* triclinic Na2Ba2UO2S4 (space group P-1, no. 2): DD-r2SCANH calculated widest gap in the density of states around E_F 3.190 eV, calculated E_LUMO − E_HOMO 3.190 eV
* rhombohedral NaBa3BiO6 (space group R-3c, no. 167), substitutional N impurity at the O site, sublattice concentration 1/24: DFT-HSE06 calculated widest gap in the density of states around E_F 2.486 eV, calculated E_LUMO − E_HOMO 2.486 eV, total spin moment per cell 1 μB, largest single-site spin moment (m_max) 0.782 μB
* MgZn4O5 (space group Immm): DFT-PBEsol calculated widest gap in the density of states around E_F 1.292 eV, calculated E_LUMO − E_HOMO 1.292 eV [measured: Zn0.8Mg0.2O (alloy, wurtzite, P63mc): optical gap 3.75 eV (film, 300 K, nominal composition, Mg fraction 0.1725 by EDX, Tauc plot of absorption)]
* NbSe2ICl (space group P-1), neutral Cl vacancy, 30-atom cell: HSE06+D3(BJ) calculated widest gap in the density of states around E_F 1.283 eV, calculated E_LUMO − E_HOMO 1.283 eV, total spin moment per cell 1 μB, largest single-site spin moment (m_max) 0.813 μB
* monoclinic K2YSbTe4 (space group P2/m, no. 10), substitutional Br impurity at the Te site (next to 2 Sb and 1 Y), sublattice concentration 1/16: r2SCAN+D3(BJ)-ATM calculated widest gap in the density of states around E_F 1.316 eV, calculated E_LUMO − E_HOMO 0.000 eV
* gamma-indium monoselenide (space group R3m, no. 160): HSE06+D3(BJ) calculated widest gap in the density of states around E_F 1.139 eV, calculated E_LUMO − E_HOMO 1.139 eV [measured: band gap 1.35 eV (at an unstated temperature, from exciton peaks in transmission)]
* monoclinic ordered ZnS0.4Se0.6 (space group Cm, no. 8): DFT (LDA) calculated widest gap in the density of states around E_F 1.266 eV, calculated E_LUMO − E_HOMO 1.266 eV [measured: ZnS0.4Se0.6 (alloy, F-43m): band gap 2.83 eV (film, optical transmittance)]
* RbC3O3 (space group C2/m): DSH (remark: doubtful) calculated widest gap in the density of states around E_F 2.893 eV
* rhombohedral LaFeAl2O6 (space group R3, no. 146), neutral Al-site vacancy (site 1 of 2), 40-atom simulation cell: DFT-PBEsol (remark: not the ground state; doubtful: the moment doesn't fit the electron count, so bands are partly filled on this k-mesh) calculated widest gap in the density of states around E_F 0.383 eV, calculated E_LUMO − E_HOMO 0.000 eV
* rock-salt zinc oxide (space group Fm-3m, no. 225), substitutional Sc impurity at the Zn site, sublattice concentration 1/27: DFT-HSE06 calculated widest gap in the density of states around E_F 2.549 eV, calculated E_LUMO − E_HOMO 0.000 eV [measured: undoped ZnO (hexagonal): band gap 3.3 eV (4 K, direct)]
* monoclinic K2Li2HfSe4 (space group C2/m, no. 12), neutral K-site vacancy, 27-atom simulation cell: DFT-HSE06 calculated widest gap in the density of states around E_F 1.906 eV, calculated E_LUMO − E_HOMO 0.000 eV
* monoclinic aluminum vanadate (space group C2/m, no. 12): DFT-HSE06 calculated widest gap in the density of states around E_F 3.768 eV, calculated E_LUMO − E_HOMO 3.768 eV
* tetragonal BeZnSn2As4 (space group I-4, no. 82), substitutional Bi impurity at the Sn site (site 1 of 2), sublattice concentration 1/10: B1WC (remark: doubtful: a hybrid seldom loses a moment, so this one has probably kept a false state from its start) calculated widest gap in the density of states around E_F 0.674 eV, calculated E_LUMO − E_HOMO 0.000 eV, total spin moment per cell 0.000 μB, largest single-site spin moment (m_max) 0.000 μB
* trigonal ordered Hf0.8Zr0.2S2 (space group P-3m1, no. 164): HSE06+D3(BJ) calculated widest gap in the density of states around E_F 1.677 eV, calculated E_LUMO − E_HOMO 1.677 eV
* monoclinic BSF (space group P21/m, no. 11), neutral interstitial S, 24-atom simulation cell: r2SCAN+D4 calculated widest gap in the density of states around E_F 3.052 eV, calculated E_LUMO − E_HOMO 3.052 eV
* monoclinic Y2ZnGeN4 (space group Pm, no. 6), substitutional S impurity at the N site (next to 2 Ge), sublattice concentration 1/16: DFT-HSE06 calculated widest gap in the density of states around E_F 1.553 eV, calculated E_LUMO − E_HOMO 0.000 eV
* orthorhombic calcium selenate (space group Cmce, no. 64), substitutional S impurity at the Se site, sublattice concentration 1/4: DD-r2SCANH calculated widest gap in the density of states around E_F 8.232 eV, calculated E_LUMO − E_HOMO 8.232 eV
* monoclinic Zn4SnGeO8 (space group C2/m, no. 12): r2SCAN+rVV10 calculated widest gap in the density of states around E_F 1.633 eV, calculated E_LUMO − E_HOMO 1.633 eV
* monoclinic TiSi7C8 (space group Cm, no. 8), substitutional P impurity at the C site (site 6 of 8), sublattice concentration 1/16: DFT-r2SCAN calculated widest gap in the density of states around E_F 1.482 eV, calculated E_LUMO − E_HOMO 0.000 eV
* trigonal ordered AlAs0.75Sb0.25 (space group P3m1, no. 156): DFT-HSE06 calculated widest gap in the density of states around E_F 1.087 eV, calculated E_LUMO − E_HOMO 1.087 eV
* trigonal Bi4As2S3 (space group P-3m1, no. 164), neutral As-on-Bi antisite defect (3-fold site), 36-atom simulation cell: optB88-vdW calculated widest gap in the density of states around E_F 0.644 eV, calculated E_LUMO − E_HOMO 0.644 eV
* monoclinic CdZn3STe3 (space group Pm, no. 6), substitutional I impurity at the Te site (site 3 of 6), sublattice concentration 1/12: DFT-HSE06 calculated widest gap in the density of states around E_F 1.670 eV, calculated E_LUMO − E_HOMO 0.000 eV
* monoclinic In3Al3P5Sb (space group Pm, no. 6): HSE12s calculated widest gap in the density of states around E_F 0.810 eV, calculated E_LUMO − E_HOMO 0.810 eV
* orthorhombic B4PAsSb2 (space group Pmm2, no. 25), substitutional Se impurity at the As site, sublattice concentration 1/8: DFT-HSE06 calculated widest gap in the density of states around E_F 0.726 eV, calculated E_LUMO − E_HOMO 0.000 eV